A sheet of In2SeS [R3m] (1 layer) was studied in r2SCAN+rVV10 (remark: doubtful), where its E_vac − E_VBM equals 6.4 eV. Within PBE, substitutional Bi on the Ti site in delta-TiH2 [Fm-3m, No. 225] (1 out of 8) (remark: doubtful: the average over energy may be far from the value at the Fermi level itself, and can even change the other way) is found to have a density of states within about 0.4 eV of the Fermi energy of 0.494 states/eV per atom. the TaLuO4 (001) surface [P2/c, No. 13] (slab thickness = 7.9 Å) was studied in PBE, where its E_vac − E_VBM equals 6.3 eV. CdAlInTe4 [I-4] was studied in PBE, where its shear sound speed (polycrystalline) equals 1.655 km s⁻¹ and its Debye temperature (elastic) equals 166.8 K. CoIrGeSi [P21, No. 4] was studied in r2SCAN, where its density of states within about 0.4 eV of the Fermi energy equals 0.409 states/eV per atom. Within PBE, Mg3SbAs [C2/m, No. 12] is found to have a volume of 24 Å³ per atom. Within PBEsol, the FeSb (11-20) surface [P63/mmc, No. 194] (slab thickness = 4.0 Å) is found to have a density of states within about 0.2 eV of the Fermi energy of 1.426 states/eV per atom, a spin polarization around the Fermi energy of -61.50 % and a maximum spin magnetic moment on a single atom of 2.204 μ_B. Within rVV10, the TiZrSi2 (010) surface [P21/m, No. 11] (slab thickness = 3.7 Å) is found to have a work function φ of 4.2 eV. Within PBE, a 2D slab of ReMoS4 [Cm, No. 8] (number of layers: 2) is found to have a work function φ of 4.3 eV. Ge4Te3S [Pm-3m, No. 221] was studied in RPBE, where its Hill-averaged shear modulus G_H equals 39.59 GPa, its VRH Young's modulus equals 92.64 GPa, its ν (Hill average) equals 0.170, its longitudinal sound speed in the polycrystalline material equals 4.223 km s⁻¹, its shear sound speed (polycrystalline) equals 2.663 km s⁻¹ and its Debye temperature (elastic) equals 293.7 K. Within PBEsol, Au3NaK2Sb2 [R-3m, No. 166] (remark: doubtful) is found to have an orientationally averaged effective hole mass (harmonic average) of 0.352 m0. Ga3P2As [Imm2] was studied in PET-OMAD-S (machine-learned potential), where its E_form equals -0.4 eV/atom. Within optB88-vdW, the In2PAs (110) surface [I-42d, No. 122] (slab thickness = 8.6 Å) (remark: doubtful: it includes the strain energy of another functional's geometry) is found to have a surface energy σ of 0.7 J m-2. A sheet of WSTe was studied in vdW-DF-cx (remark: doubtful), where its E_vac − E_VBM equals 4.3 eV. Within PBEsol, Hg4Au3AgTe4I4 [Pm, No. 6] is found to have an E_form of -0.2 eV/atom. Within HSE06@PBE, the ZrS2 (001) surface [P21/c, No. 14] (slab thickness = 9.3 Å) is found to have a calculated smallest valence-to-conduction band gap at the same k-point of 2.228 eV. Within r2SCAN, the MnYAs2 (100) surface [P4/nmm, No. 129] (slab thickness = 5.8 Å) (remark: doubtful) is found to have a work function φ of 3.9 eV. Within LDA (VWN), the Cu2Pt (11-20) surface [P-3m1, No. 164] (slab thickness = 6.7 Å) is found to have a density of states within about 0.2 eV of the Fermi energy of 0.632 states/eV per atom. the GaInSTe (100) surface [Pmn21, No. 31] (slab thickness = 6.1 Å) was studied in HSE06@PBE, where its electron affinity χ equals 4.7 eV. Within PBE, Pt4GeSi3 [P21/m, No. 11] is found to have a density of states within about 0.4 eV of the Fermi energy of 0.263 states/eV per atom. NiSi [Pmmn, No. 59] was studied in PBE, where its density of states within about 0.2 eV of the Fermi energy equals 0.288 states/eV per atom and its ⟨v_F⟩ equals 5.749 10⁵ m/s. Substitutional S on the Cl site (site 2 of 3) in AgNa4Cl5 [Immm, No. 71] (1 out of 15) was studied in PBE, where its M_tot per cell equals 1 μ_B and its maximum spin magnetic moment on a single atom equals 0.208 μ_B. A sheet of SnSb2Te4 [R-3m] (2 layers) was studied in rev-vdW-DF2, where its cleaving energy equals 0.4 J m-2. Within PBEsol, the Pd (111) surface (slab thickness = 17.9 Å) is found to have a work function φ of 5.4 eV. As measured, it has a work function of 5.55 eV ((111) face). Within SevenNet-l3i5+D3(BJ) (machine-learned potential), substitutional P on the Se site (site 3 of 4) in ZrHf3Se8 [P-3m1, No. 164] (1 out of 24) is found to have a ΔE_sub of 1.6 eV. FeZrHf2Sc3Te2 [Amm2, No. 38] was studied in PBEsol (remark: doubtful: it includes the strain energy of another functional's geometry), where its formation energy referenced to the Amm2 phases of Sc3Zr3FeTe2 and Sc3Hf3FeTe2 equals -17.06 meV atom⁻¹. Within PBE, substitutional Sc on the Y site in Pt5Y [P6/mmm, No. 191] (1 out of 6) is found to have a density of states within about 0.4 eV of the Fermi energy of 0.676 states/eV per atom. Within PBEsol, P substituting for O (next to 1 Al and 2 Ga) in GaAlO3 [Cm] (5.56% P) is found to have a unit cell dimension a of 12.44 angstrom, a lattice parameter b of 3.057 angstrom, a c lattice constant of 5.722 angstrom, an average of the 3 shortest interatomic distances from the doping site of 2.193 angstrom and a volumetric strain based on volume per atom of 5.692 %. A neutral N self-interstitial in Al4InN5 [R-3m, No. 166] (supercell size: 40 atoms, reference: pure elements) was studied in PBEsol, where its E_form equals 4.4 eV. Within optB88-vdW, the Ir (110) surface (slab thickness = 12.2 Å) is found to have a calculated E_gap of 0.0 eV. Measurements on bulk Ir (fcc, Fm-3m) find a band gap of 0 eV (a metal, no gap). A neutral S-on-Te antisite in Cd2TeS [P-4m2] (32-atom cell, from the pure elements) was studied in PBEsol, where its E_form equals -0.5 eV. Within r2SCAN+D3(BJ)-ATM, Na2KAsO4 [I-42m, No. 121] is found to have a calculated smallest valence-to-conduction band gap at the same k-point of 4.639 eV.